When HfWO5 (#8) is calculated with GGA-PBEsol, the calculated Eg^dir is 0.886 eV.

When rock-salt AgBr (Fm-3m) (started as rocksalt) is calculated with GFN1-xTB (tight binding), the atomic volume is 25.1 Å^3/atom. Measurements on AgBr (Fm-3m) find a volume of 24.07 Å³/atom (diffraction).

When CuNi (#187) (at 5 GPa) is calculated with r²SCAN (remark: doubtful), the density of states within about 0.2 eV of the Fermi energy is 0.766 states/eV per atom, the spin polarisation in the vicinity of the Fermi level is -48.31 % and the largest on-site spin moment is 0.343 μB.

When BiSbS4 (P-6m2) is calculated with r²SCAN, the density of states within about 0.2 eV of the Fermi energy is 0.567 states/eV per atom.

We ran r²SCAN on HgZnSe2 (P3m1) (+1.6% biaxial strain in the (0001) plane) and found that its a-axis length is 4.237 Å, its c lattice constant is 34.22 Å, its crystal density is 6.617 g/cm³, its ⟨dNN⟩ is 2.539 Å, its minimum distance from Hg to its nearest neighbors is 2.643 Å and its largest Hg–ligand distance in the first coordination shell is 2.661 Å.

When Sr4RuIrO8 (C2/m) (-3% biaxial strain in the (010) plane) is calculated with GGA-PBEsol, the a-axis length is 12.81 Å, the unit-cell parameter b is 3.977 Å, the c lattice constant is 7.515 Å, the crystal density is 7.001 g/cm³, the ⟨dNN⟩ is 2.058 Å and the minimum distance from Ru to its nearest neighbors is 1.866 Å.

We ran EAM (force field) on TiW (#166) and found that its atomic volume is 17.6 Å^3/atom.

We ran HSE06@PBE on a 2D sheet of ordered Cd0.5Zn0.5Cl2 (isotropic in-plane strain of +3%) and found that its calculated Eg^dir is 5.215 eV.

When α-BiFeO3 (at 2.5 GPa) is calculated with GGA-PBEsol, the volumetric change is -2.149 %.

When CdBe3Se2Te2 (#6) is calculated with GGA-PBEsol, the mean distance d_avg of the 4 nearest atoms from the Be site is 2.378 Å.

When NbSSe (R3m) (+0.8% biaxial strain in the (0001) plane) is calculated with PBE+D3(BJ), the density of states within about 0.2 eV of the Fermi energy is 0.911 states/eV per atom, the Fermi-surface average of vF is 2.260 10⁵ m/s, the E_strain is 1.576 meV per atom and the mean in-plane normal stress in the tension-positive convention is 1.713 GPa.

We ran r²SCAN on fcc Sn (remark: doubtful: the k-mesh, or the interpolation on it, may be too coarse) and found that its atomic volume is 27.2 Å^3/atom. Measurements on Sn (I41/amd) find a volume of 27.05 Å³/atom (diffraction).

We ran HSE06@PBE on anti-K2NiF4-type Sr4Sb2O and found that its calculated Eg^dir is 1.831 eV.

We ran vdW-DF on Cd3S2Se (#156) (at 3 GPa) and found that its B0 is 63 GPa.

When Cd2Al3GaS8 (C2) (+4.5% biaxial strain in the (010) plane) is calculated with r²SCAN, the E_strain is 12.01 meV per atom and the mean in-plane normal stress in the tension-positive convention is 1.873 GPa.

We ran GGA-PBEsol on Mn2As (#129) (spins antiparallel between neighbouring (110) planes) and found that its density of states within about 0.2 eV of the Fermi energy is 0.676 states/eV per atom, its spin polarisation in the vicinity of the Fermi level is 30.34 %, its largest on-site spin moment is 2.885 μB and its total energy relative to the ferromagnetically initialized calculation is -70.52 meV per Mn atom. In experiments on Mn2As (tetragonal, P4/nmm), the ordered moment is 3.7 μB (powder, for Mn, Mn(I) site, neutron diffraction).

When marcasite-type NiSb2 ((010)-plane biaxial strain: -1.6%) is calculated with r2SCAN+rVV10, the density of states within about 0.2 eV of the Fermi energy is 0.385 states/eV per atom.

We ran WC on NbVN2 (Pmm2) and found that its formation enthalpy is -1.27 eV atom⁻¹.

When ordered Si0.5Sn0.5 (#156) is calculated with r²SCAN, the atomic volume is 27.1 Å^3/atom.

When W2Mo2S3Te5 (#6) (uniaxial [100] strain of +1.5%) is calculated with GW (G₀W₀@PBE), the calculated Eg^dir is 1.364 eV.

We ran PBE+D3(BJ) on AgAuCl2 (#156) (remark: doubtful) and found that its density of states within about 0.2 eV of the Fermi energy is 0.190 states/eV per atom.

We ran PBE+U on Sr5Cr2BiO10 (I4/mmm) and found that its total magnetic moment per atom is 0.00 μB/atom.

When rock-salt MgO (at 10 GPa) is calculated with rigid-ion Morse (force field), the atomic volume is 9.0 Å^3/atom. As measured, MgO (Fm-3m) at ambient pressure has a volume of 9.34 Å³/atom (296 K, diffraction).

When Ga5AlP2As4 (#146) (at 4 GPa) is calculated with GGA-PBEsol, the calculated Eg^dir is 1.007 eV.

We ran r²SCAN on TaNb5C2N4 (C2/m) (-0.8% biaxial strain in the (010) plane) and found that its atomic volume is 10.8 Å^3/atom.

When Y3Sc2InN6 (Cm) is calculated with LDA, the conduction-band effective mass is 0.30 m_e.

We ran GGA-PBE on ordered RuGe0.25Si0.75 (#146) (remark: doubtful: it includes the strain energy of another functional's geometry) and found that its formation enthalpy is -0.50 eV atom⁻¹.

When Zn3SSe2 (#36) ((100)-plane biaxial strain: -3%) is calculated with MACE-MPA-0 (machine-learned potential), the atomic volume is 21.9 Å^3/atom.

We ran LDA on AsS (#194) and found that its calculated band-gap energy is 0.00 eV. In experiments on AsS (realgar, P21/c), the band gap is 2.5 eV.

When B1 CdO is calculated with r2SCAN+D3(BJ), the atomic volume is 13.0 Å^3/atom. Experiment gives it a volume of 12.94 Å³/atom (diffraction).

We ran SevenNet-l3i5+D3(BJ) (machine-learned potential) on Cd3MgSe2Te2 (#156) (remark: without LO-TO splitting) and found that its highest Γ-point phonon frequency is 253 cm-1.

When AlBNP (#160) is calculated with PBE+D3(BJ), the formation enthalpy is -0.82 eV atom⁻¹.